Computed values

LiAlO2 (I-42d) by AFQMC on cohesion (with the RPA's size correction) → cohesive energy by AFQMC 5.68 eV per atom, share of the cohesive energy that comes from correlation 29 %
ordered Sr$_{0.25}$Ca$_{0.75}$O (021) (Cmmm) by DFT-r2SCAN → ionization potential 4.02 eV
molybdenum sulfoselenide (0001) (P$\bar{3}$m1) by r²SCAN+rVV10 → surface energy 0.18 J/m2
Sr$_{2}$Bi$_{2}$S$_{5}$ (P$\bar{3}$m1) by rev-vdW-DF2 → magnetic moment 0.00 μB/atom
Hg$_{2}$BeTe$_{3}$ (Cmc2$_{1}$) by a photovoltaic cell's simulation (drift-diffusion, with HSE06's gap and AMSET on r²SCAN's bands) → cell efficiency under the laser at 638 nm 25.2 %, fill factor under the laser at 638 nm 77 %, short-circuit current per watt under the laser at 638 nm 507 mA/W, open-circuit voltage under the laser at 638 nm 0.64 V
ZrZn$_{2}$Sn (110) (P4/mmm) by DFT-r2SCAN → surface energy 1.11 J/m2
CaAg4Ga2 (I4/mmm) by the RPA on the volume (on r²SCAN's orbitals) → volume by the RPA 18.58 Å³ per atom
strontium diazide (Fddd) by DFT-HSE06 → formation energy -0.09 eV/atom [experiment: formation enthalpy 1.7 kcal/mol]
hexagonal iron monostannide by r²SCAN+DMFT at 600 K with a fixed double counting → magnetic ions' share of the states at the poorer edge of the gap by DMFT, taken as 0 if there is no gap or a wide band sets it 0.00 %
Sb2(SeO3)2(SeO4) (C2/c) by DFT-HSE06 → formation energy -0.87 eV/atom
BiMnVO$_{5}$ (P2$_{1}$/c) by r²SCAN+U → volume 14.6 Å³/atom
Ru$_{2}$Si (013) (Pnma) by DFT-r2SCAN → surface energy 2.30 J/m2
MgInGaSe$_{4}$ (I$\bar{4}$) by DFT-HSE06 → calculated least direct gap 2.52 eV
wurtzite-derived orthorhombic zinc tin nitride (Pna2$_{1}$) by HSE06, with r²SCAN's spin-orbit correction → calculated band gap in the cell 1.36 eV
ordered Ge$_{0.75}$Si$_{0.25}$Te (Pm$\bar{3}$m) by r²SCAN+rVV10 → shear modulus 49.5 GPa, Young's modulus 115 GPa
TeSe (P3$_{1}$21) by optB86b-vdW → volume 28.9 Å³/atom
La$_{2}$RuN$_{3}$ (Immm), u: 4.9, j: 0.48, double counting: following, bands: pbesol, kelvin: 600 by PBEsol+DMFT at 600 K with U = 4.9 eV and J = 0.48 eV, paramagnetic → paramagnet's gap by DMFT 0.0 eV, mass enhancement by DMFT 1.31, electronic heat capacity coefficient γ by DMFT, per formula unit 14.3 mJ/(mol K²), paramagnet's largest lasting local moment along one axis by DMFT 0.41 μB, largest instantaneous local moment along one axis by DMFT 1.62 μB
InSbS$_{2}$ (R$\bar{3}$m) by r²SCAN+rVV10 → formation energy -0.45 eV/atom
La$_{3}$Th$_{3}$Si$_{4}$ (Amm2) by DFT-r2SCAN → formation energy -0.65 eV/atom
RbAlP (P-3m1), (0001) surface by DFT-r2SCAN → work function 2.61 eV
Ge$_{3}$Te$_{2}$I$_{2}$ (R$\bar{3}$m) by r²SCAN+rVV10 → formation energy -0.13 eV/atom
YFe$_{6}$Ga$_{6}$ (011) (Immm) by DFT-r2SCAN → work function 4.23 eV
WO3 (P4/nmm) by DFT-r2SCAN → magnetic moment 0.00 μB/atom
epsilon-titanium(II) oxide by DFT-r2SCAN → shear modulus 145 GPa, Young's modulus 360 GPa
pyrophanite (manganese metatitanate) by DFT-HSE06 → calculated least direct gap 3.76 eV, density 4.63 g/cm³, energy above competing phases -22 meV/atom [experiment: density 4.54 g/cm³ (pyrophanite, specific gravity of mineral)]
strontium magnesium tantalate (P$\bar{3}$m1), pH: 7 by a Pourbaix diagram (r²SCAN, with tabulated energies of ions and oxides) → driving force to decompose in water at pH 7 and 1.23 V 0.19 eV per atom, share of its atoms other than O and H that dissolve or leave as gas at pH 7 and 1.23 V 58 %, volume of the solids with oxygen that it turns into at pH 7 and 1.23 V, over its own 0.5
InSiTe$_{3}$ (P$\bar{3}$1m) by G0W0 with the Wannier-Mott model (from r²SCAN) (remark: estimated for the indirect exciton, with the direct one at 1.31 eV, and with the binding by the Wannier-Mott model) → calculated optical gap by G0W0 and the Bethe-Salpeter equation 1.04 eV
Gd$_{3}$Pd$_{4}$Zn$_{4}$ (Immm) by DFT-r2SCAN → bulk modulus 99 GPa
Mg$_{6}$Fe$_{23}$ (Fm$\bar{3}$m) by r²SCAN+DMFT at 600 K with a fixed double counting → magnetic ions' share of the states at the poorer edge of the gap by DMFT, taken as 0 if there is no gap or a wide band sets it 0.00 %, mean lasting moment of the Fe atoms by DMFT 1.38 μB
ZrVI$_{6}$ (P$\bar{3}$1m) by r²SCAN+D4 → binding energy of chains 114 meV/Å, free chain's energy above the lowest solid 114 meV/Å
PbMg2F6 (P-31m) by DFT-r2SCAN → density 4.90 g/cm³, energy above competing phases 24 meV/atom, cohesive energy 4.67 eV/atom
Li2Pt2H5 (Imma) by r²SCANh → magnetic moment 0.00 μB/atom